Computed values

PBEsol+DMFT at 600 K with a fixed double counting, paramagnetic run on Co2Pd13Ti5 (No. 123), double counting: fixed, bands: pbesol, kelvin: 600 finished: DMFT bandgap Eg in the PM phase = 0.0 eV, DMFT mass enhancement = 1.92, DMFT electronic specific heat coefficient per formula unit = 58.0 mJ/(mol K²), largest long-lived local moment of the paramagnet along a single axis from dynamical mean-field theory = 0.72 μB, maximum DMFT instantaneous local moment √⟨m_z²⟩ = 1.61 μB
r2SCAN+DMFT at 600 K with a fixed double counting, paramagnetic run on FeCuAl2 (P4/mmm), double counting: fixed, kelvin: 600 finished: DMFT bandgap Eg in the PM phase = 0.0 eV, DMFT mass enhancement = 1.33, largest long-lived local moment of the paramagnet along a single axis from dynamical mean-field theory = 0.17 μB
PBEsol+DMFT at 600 K with a fixed double counting, paramagnetic run on CoGeLa (No. 129), double counting: fixed, bands: pbesol, kelvin: 600 finished: DMFT bandgap Eg in the PM phase = 0.0 eV, DMFT mass enhancement = 2.10, DMFT electronic specific heat coefficient per formula unit = 20.4 mJ/(mol K²), largest long-lived local moment of the paramagnet along a single axis from dynamical mean-field theory = 0.60 μB, maximum DMFT instantaneous local moment √⟨m_z²⟩ = 1.53 μB
PBEsol+DMFT at 600 K with a fixed double counting, paramagnetic run on Lu2Co3NiTl2 (Pmm2), double counting: fixed, kelvin: 600 finished: DMFT bandgap Eg in the PM phase = 0.0 eV, DMFT mass enhancement = 2.50, DMFT electronic specific heat coefficient per formula unit = 83.8 mJ/(mol K²), largest long-lived local moment of the paramagnet along a single axis from dynamical mean-field theory = 0.94 μB, maximum DMFT instantaneous local moment √⟨m_z²⟩ = 1.63 μB
r2SCAN+DMFT at 600 K with a fixed double counting, paramagnetic run on Co4PtRh5 (No. 20) finished: DMFT bandgap Eg in the PM phase = 0.0 eV, maximum DMFT instantaneous local moment √⟨m_z²⟩ = 1.66 μB, largest long-lived local moment of the paramagnet along a single axis from dynamical mean-field theory = 0.90 μB
r2SCAN+DMFT at 600 K with J = 0.5 eV and a fixed double counting, paramagnetic run on Al10Mn3 (No. 194), j: 0.5, double counting: fixed, bands: r2scan, kelvin: 600 finished: DMFT bandgap Eg in the PM phase = 0.0 eV, DMFT mass enhancement = 1.46, DMFT electronic specific heat coefficient per formula unit = 44.1 mJ/(mol K²), largest long-lived local moment of the paramagnet along a single axis from dynamical mean-field theory = 0.49 μB, maximum DMFT instantaneous local moment √⟨m_z²⟩ = 1.83 μB
PBEsol+DMFT at 600 K with a fixed double counting, paramagnetic run on MnP4Si2 (No. 8), double counting: fixed, bands: pbesol, kelvin: 600 finished: DMFT bandgap Eg in the PM phase = 0.0 eV, DMFT mass enhancement = 1.72, DMFT electronic specific heat coefficient per formula unit = 24.1 mJ/(mol K²), largest long-lived local moment of the paramagnet along a single axis from dynamical mean-field theory = 0.76 μB, maximum DMFT instantaneous local moment √⟨m_z²⟩ = 1.91 μB
r2SCAN+DMFT at 600 K with a fixed double counting, paramagnetic run on Co3GeNi4 (No. 166), double counting: fixed, bands: r2scan, kelvin: 600 finished: DMFT bandgap Eg in the PM phase = 0.0 eV
PBEsol+DMFT at 600 K, paramagnetic run on Ir3O10V2 (No. 136), double counting: following, bands: pbesol, kelvin: 600 finished: DMFT bandgap Eg in the PM phase = 0.0 eV, DMFT mass enhancement = 2.16, DMFT electronic specific heat coefficient per formula unit = 61.2 mJ/(mol K²), largest long-lived local moment of the paramagnet along a single axis from dynamical mean-field theory = 1.41 μB, maximum DMFT instantaneous local moment √⟨m_z²⟩ = 1.99 μB
PBEsol+DMFT at 600 K with a fixed double counting, paramagnetic run on ScTa3Fe7Ni (P3m1), double counting: fixed, bands: pbesol, kelvin: 600 finished: DMFT bandgap Eg in the PM phase = 0.0 eV, DMFT mass enhancement = 1.95, DMFT electronic specific heat coefficient per formula unit = 98.1 mJ/(mol K²), largest long-lived local moment of the paramagnet along a single axis from dynamical mean-field theory = 0.90 μB, maximum DMFT instantaneous local moment √⟨m_z²⟩ = 2.01 μB
r2SCAN+DMFT at 600 K with J = 0.3 eV and a fixed double counting, paramagnetic run on CoTi2N2 (P4/nmm), j: 0.3, double counting: fixed, bands: r2scan, kelvin: 600 finished: DMFT bandgap Eg in the PM phase = 0.0 eV, largest long-lived local moment of the paramagnet along a single axis from dynamical mean-field theory = 0.59 μB, maximum DMFT instantaneous local moment √⟨m_z²⟩ = 1.42 μB
PBEsol+DMFT at 600 K with a fixed double counting, paramagnetic run on Lu2Co15Ru2 (R-3m), double counting: fixed, kelvin: 600 finished: DMFT bandgap Eg in the PM phase = 0.0 eV, DMFT mass enhancement = 1.90, DMFT electronic specific heat coefficient per formula unit = 202.0 mJ/(mol K²), largest long-lived local moment of the paramagnet along a single axis from dynamical mean-field theory = 0.60 μB, maximum DMFT instantaneous local moment √⟨m_z²⟩ = 1.57 μB
r2SCAN+DMFT at 600 K with a fixed double counting, paramagnetic run on Pd8As (Cmmm), double counting: fixed, bands: r2scan, kelvin: 600 finished: DMFT bandgap Eg in the PM phase = 0.0 eV, DMFT mass enhancement = 1.10
PBEsol+DMFT at 600 K with U = 5.9 eV and a fixed double counting, paramagnetic run on CuAl2-type FeGe2, u: 5.9, double counting: fixed, bands: pbesol, kelvin: 600 finished: DMFT bandgap Eg in the PM phase = 0.0 eV, DMFT mass enhancement = 2.47, DMFT electronic specific heat coefficient per formula unit = 30.8 mJ/(mol K²), largest long-lived local moment of the paramagnet along a single axis from dynamical mean-field theory = 0.90 μB, maximum DMFT instantaneous local moment √⟨m_z²⟩ = 1.88 μB [observed: FeGe2 (I4/mcm): band gap 0 eV (metallic, no gap)]
r2SCAN+DMFT at 600 K with a fixed double counting, paramagnetic run on GaMn6Nb2ZnZr2 (No. 164), double counting: fixed, bands: r2scan, kelvin: 600 finished: DMFT bandgap Eg in the PM phase = 0.0 eV, largest long-lived local moment of the paramagnet along a single axis from dynamical mean-field theory = 1.00 μB, maximum DMFT instantaneous local moment √⟨m_z²⟩ = 2.31 μB
PBEsol+DMFT at 600 K with a fixed double counting, paramagnetic run on Cu3Ni3PdPt (No. 99), double counting: fixed, bands: pbesol, kelvin: 600 finished: DMFT bandgap Eg in the PM phase = 0.0 eV, DMFT mass enhancement = 1.65, DMFT electronic specific heat coefficient per formula unit = 42.4 mJ/(mol K²), largest long-lived local moment of the paramagnet along a single axis from dynamical mean-field theory = 0.31 μB, maximum DMFT instantaneous local moment √⟨m_z²⟩ = 1.02 μB
PBEsol+DMFT at 600 K with a fixed double counting, paramagnetic run on Nb2V4InSn (P4/mmm), double counting: fixed, bands: pbesol, kelvin: 600 finished: DMFT bandgap Eg in the PM phase = 0.0 eV, DMFT mass enhancement = 1.73, DMFT electronic specific heat coefficient per formula unit = 54.1 mJ/(mol K²), largest long-lived local moment of the paramagnet along a single axis from dynamical mean-field theory = 0.79 μB, maximum DMFT instantaneous local moment √⟨m_z²⟩ = 2.11 μB
PBEsol+DMFT at 600 K with a fixed double counting, paramagnetic run on As4Ba3Fe4P2Zn2 (No. 139), double counting: fixed, kelvin: 600 finished: DMFT bandgap Eg in the PM phase = 0.0 eV, DMFT mass enhancement = 2.10, DMFT electronic specific heat coefficient per formula unit = 36.5 mJ/(mol K²), largest long-lived local moment of the paramagnet along a single axis from dynamical mean-field theory = 1.00 μB, maximum DMFT instantaneous local moment √⟨m_z²⟩ = 2.08 μB
PBEsol+DMFT at 600 K with a fixed double counting, paramagnetic run on Co7Ti (No. 225), double counting: fixed, bands: pbesol, kelvin: 600 finished: DMFT bandgap Eg in the PM phase = 0.0 eV, DMFT mass enhancement = 1.90, DMFT electronic specific heat coefficient per formula unit = 56.2 mJ/(mol K²), largest long-lived local moment of the paramagnet along a single axis from dynamical mean-field theory = 0.60 μB, maximum DMFT instantaneous local moment √⟨m_z²⟩ = 1.62 μB
PBEsol+DMFT at 600 K with a fixed double counting, paramagnetic run on Cu3Ni2 (No. 213), double counting: fixed, bands: pbesol, kelvin: 600 finished: DMFT bandgap Eg in the PM phase = 0.0 eV, DMFT mass enhancement = 1.55, DMFT electronic specific heat coefficient per formula unit = 11.3 mJ/(mol K²), largest long-lived local moment of the paramagnet along a single axis from dynamical mean-field theory = 0.17 μB, maximum DMFT instantaneous local moment √⟨m_z²⟩ = 0.98 μB
PBEsol+DMFT at 600 K with a fixed double counting, paramagnetic run on CuPd5V2 (No. 123), double counting: fixed, bands: pbesol, kelvin: 600 finished: DMFT bandgap Eg in the PM phase = 0.0 eV, largest long-lived local moment of the paramagnet along a single axis from dynamical mean-field theory = 2.39 μB, maximum DMFT instantaneous local moment √⟨m_z²⟩ = 2.79 μB
PBEsol+DMFT at 300 K with a fixed double counting, paramagnetic run on Ti5VCrBi (Pmm2), double counting: fixed, bands: pbesol, kelvin: 300 finished: DMFT bandgap Eg in the PM phase = 0.0 eV, DMFT mass enhancement = 1.99, DMFT electronic specific heat coefficient per formula unit = 72.9 mJ/(mol K²), largest long-lived local moment of the paramagnet along a single axis from dynamical mean-field theory = 1.58 μB, maximum DMFT instantaneous local moment √⟨m_z²⟩ = 2.77 μB
r2SCAN+DMFT at 600 K with a fixed double counting, paramagnetic run on AuFe3 (No. 223), double counting: fixed, bands: r2scan, kelvin: 600 finished: DMFT bandgap Eg in the PM phase = 0.0 eV, largest long-lived local moment of the paramagnet along a single axis from dynamical mean-field theory = 2.29 μB, maximum DMFT instantaneous local moment √⟨m_z²⟩ = 2.61 μB
r2SCAN+DMFT at 600 K with a fixed double counting, paramagnetic run on Co2Cu3 (No. 166), double counting: fixed, bands: r2scan, kelvin: 600 finished: DMFT bandgap Eg in the PM phase = 0.0 eV, largest long-lived local moment of the paramagnet along a single axis from dynamical mean-field theory = 0.63 μB, maximum DMFT instantaneous local moment √⟨m_z²⟩ = 1.54 μB